Formula; Space group; Case; Method; Remark; Result; experiment
RhAl2Cu2; P4/m; -; DFT-PBEsol; -; "lattice constant a 6.213 Å; unit-cell parameter c 3.347 Å; crystallographic density D_x 7.298 g/cm³; average nearest-neighbour interatomic distance 2.546 Å; minimum distance from Cu to its nearest neighbors 2.528 Å; longest Cu–neighbour distance in the first coordination sphere 2.856 Å"; -
18R-stannic selenide; R-3m; under 2 GPa; r2SCAN+D3(BJ); -; "lattice constant a 3.796 Å; unit-cell parameter c 53.57 Å; crystallographic density D_x 6.185 g/cm³; average nearest-neighbour interatomic distance 2.698 Å; average of the 3 shortest interatomic distances from the Se site 2.698 Å"; SnSe2 (trigonal, P-3m1) at ambient pressure: density 6.01 g/cm³
LiAg2PCl6; R3; -; r2SCAN+D3(BJ); -; "lattice constant a 6.971 Å; unit-cell parameter c 22.36 Å; crystallographic density D_x 2.469 g/cm³; average nearest-neighbour interatomic distance 2.192 Å"; -
Pd5SnPb; P4/mmm; uniaxially strained by -1% along [001]; DFT-r2SCAN; -; "lattice constant a 4.067 Å; unit-cell parameter c 7.574 Å; crystallographic density D_x 11.37 g/cm³; average nearest-neighbour interatomic distance 2.772 Å; minimum distance from Pb to its nearest neighbors 2.763 Å; longest Pb–neighbour distance in the first coordination sphere 2.763 Å"; -
C12H4F4Cl2O2; P-1; at 4 GPa; r2SCAN+D3(BJ); -; "lattice constant a 5.159 Å; length of lattice vector b 5.235 Å; unit-cell parameter c 9.325 Å; crystallographic density D_x 2.206 g/cm³; average nearest-neighbour interatomic distance 1.264 Å; minimum distance from C to its nearest neighbors 1.078 Å"; -
Sc4RhCo2Hg; R-3m; (0001)-plane biaxial strain: -1.2%; DFT-PBEsol; -; "lattice constant a 4.477 Å; unit-cell parameter c 22.75 Å; crystallographic density D_x 7.584 g/cm³; average nearest-neighbour interatomic distance 2.701 Å; minimum distance from Hg to its nearest neighbors 2.816 Å; longest Hg–neighbour distance in the first coordination sphere 3.247 Å"; -
niobium(IV) sulfide; P-6m2; -; r2SCAN+D3(BJ); -; "lattice constant a 3.330 Å; unit-cell parameter c 6.512 Å; crystallographic density D_x 4.168 g/cm³; average nearest-neighbour interatomic distance 2.470 Å; minimum distance from S to its nearest neighbors 2.470 Å; longest S–neighbour distance in the first coordination sphere 2.470 Å"; "NbS2 (P-6m2): a = 3.29 Å (film, 1 layer, 30 K, LEED); NbS2 (rhombohedral, R3m): density 4.4 g/cm³ (298 K)"
Cs2NaScCl6 double perovskite; Fm-3m; -; DFT-HSE06; -; "lattice constant a 10.60 Å; crystallographic density D_x 3.049 g/cm³; average nearest-neighbour interatomic distance 2.776 Å"; a = 10.488 Å (elpasolite (cubic K2NaAlF6 type), powder X-ray diffraction)
InGaAl2P4; R3m; -; DFT-r2SCAN; -; "lattice constant a 3.937 Å; unit-cell parameter c 38.73 Å; crystallographic density D_x 3.472 g/cm³; average nearest-neighbour interatomic distance 2.383 Å"; -
V6TeSe; P3; at 3 GPa; DFT-r2SCAN; -; "lattice constant a 6.752 Å; unit-cell parameter c 8.265 Å; crystallographic density D_x 7.818 g/cm³; average nearest-neighbour interatomic distance 2.443 Å; minimum distance from V to its nearest neighbors 2.360 Å; longest V–neighbour distance in the first coordination sphere 3.048 Å"; -
lead ferrotantalate; Pmm2; uniaxially strained by -1% along [001]; DFT-r2SCAN; not the ground state; "lattice constant a 3.970 Å; length of lattice vector b 8.064 Å; unit-cell parameter c 4.092 Å; crystallographic density D_x 9.471 g/cm³; average nearest-neighbour interatomic distance 2.028 Å; minimum distance from Pb to its nearest neighbors 2.403 Å"; -
CaMgMo2N6; P1; (010)-plane biaxial strain: +1%; DFT-r2SCAN; -; "lattice constant a 3.539 Å; length of lattice vector b 5.593 Å; unit-cell parameter c 7.477 Å; crystallographic density D_x 3.993 g/cm³; average nearest-neighbour interatomic distance 1.822 Å; minimum distance from Ca to its nearest neighbors 2.393 Å"; -
Ca2MgPt4Ge3; P-4m2; (110)-plane biaxial strain: -2%; DFT-r2SCAN; -; "lattice constant a 4.258 Å; unit-cell parameter c 10.46 Å; crystallographic density D_x 9.671 g/cm³; average nearest-neighbour interatomic distance 2.619 Å; minimum distance from Ge to its nearest neighbors 2.417 Å; longest Ge–neighbour distance in the first coordination sphere 2.582 Å"; -
InGa7Se7S; P3m1; (0001)-plane biaxial strain: +1%; r2SCAN+D3(BJ); -; "lattice constant a 3.800 Å; unit-cell parameter c 32.04 Å; crystallographic density D_x 4.922 g/cm³; average nearest-neighbour interatomic distance 2.465 Å; minimum distance from In to its nearest neighbors 2.594 Å; longest In–neighbour distance in the first coordination sphere 2.608 Å"; -
Hf2S; P63/mmc; -; DFT-r2SCAN; -; "lattice constant a 3.382 Å; unit-cell parameter c 11.74 Å; crystallographic density D_x 11.11 g/cm³; average nearest-neighbour interatomic distance 2.627 Å"; a = 3.374, c = 11.788 Å (hexagonal), density 11 g/cm³ (x-ray)
La4PdO7; C2/m; uniaxially strained by +1% along [001]; DFT-HSE06; -; "lattice constant a 13.37 Å; length of lattice vector b 4.038 Å; unit-cell parameter c 9.444 Å; crystallographic density D_x 6.933 g/cm³; average nearest-neighbour interatomic distance 2.232 Å; minimum distance from Pd to its nearest neighbors 2.019 Å"; La4PdO7 (C2/m): a = 13.469, b = 4.026, c = 9.448 Å (diffraction, on the paper's own axes)
C23H11F5Te2S2; P-1; -; rVV10; doubtful; lattice constant a 8.499 Å; -
Ba2PbS3; P-3m1; P3m1 site ordering, fraction of unlike pairs = 33%; DFT-HSE06; -; "lattice constant a 4.434 Å; unit-cell parameter c 10.81 Å; crystallographic density D_x 5.215 g/cm³; average nearest-neighbour interatomic distance 3.112 Å"; -
inverse spinel Mg2TiO4; Imma; +1.5% biaxial strain in the (001) plane; DFT-PBEsol; -; "lattice constant a 6.017 Å; length of lattice vector b 6.050 Å; unit-cell parameter c 8.323 Å; crystallographic density D_x 3.518 g/cm³; average nearest-neighbour interatomic distance 1.974 Å; minimum distance from Ti to its nearest neighbors 1.920 Å"; unstrained Mg2TiO4 (spinel, Fd-3m): density 3.53 g/cm³ (X-ray density)
V4Pd5Pt3; C2; -; DFT-r2SCAN; -; "lattice constant a 9.014 Å; length of lattice vector b 8.328 Å; unit-cell parameter c 4.651 Å; crystallographic density D_x 12.82 g/cm³; average nearest-neighbour interatomic distance 2.661 Å; angle β between the conventional lattice vectors a and c 101.3 degrees"; -
SiGe; P-4m2; -; DFT-r2SCAN; -; "lattice constant a 3.923 Å; unit-cell parameter c 11.09 Å; crystallographic density D_x 3.917 g/cm³; average nearest-neighbour interatomic distance 2.390 Å"; -
Y4GeBiSe2; Imma; under 0.5 GPa; DFT-r2SCAN; -; "lattice constant a 8.389 Å; length of lattice vector b 8.420 Å; unit-cell parameter c 11.89 Å; crystallographic density D_x 6.286 g/cm³; average nearest-neighbour interatomic distance 2.930 Å; minimum distance from Se to its nearest neighbors 2.920 Å"; -
chalcopyrite magnesium silicon nitride; I-42d; (001)-plane biaxial strain: +1.2%; DFT-PBEsol; -; "lattice constant a 4.664 Å; unit-cell parameter c 7.837 Å; crystallographic density D_x 3.133 g/cm³; average nearest-neighbour interatomic distance 1.844 Å; minimum distance from Si to its nearest neighbors 1.756 Å; longest Si–neighbour distance in the first coordination sphere 1.756 Å"; unstrained MgSiN2 (Pna21): density 3140 kg/m³ (ceramic, 300 K)
SnGeO4; Cmmm; (100)-plane biaxial strain: +2.4%; DFT-r2SCAN; -; "lattice constant a 6.367 Å; length of lattice vector b 6.708 Å; unit-cell parameter c 3.124 Å; crystallographic density D_x 6.356 g/cm³; average nearest-neighbour interatomic distance 1.936 Å; minimum distance from Ge to its nearest neighbors 1.867 Å"; -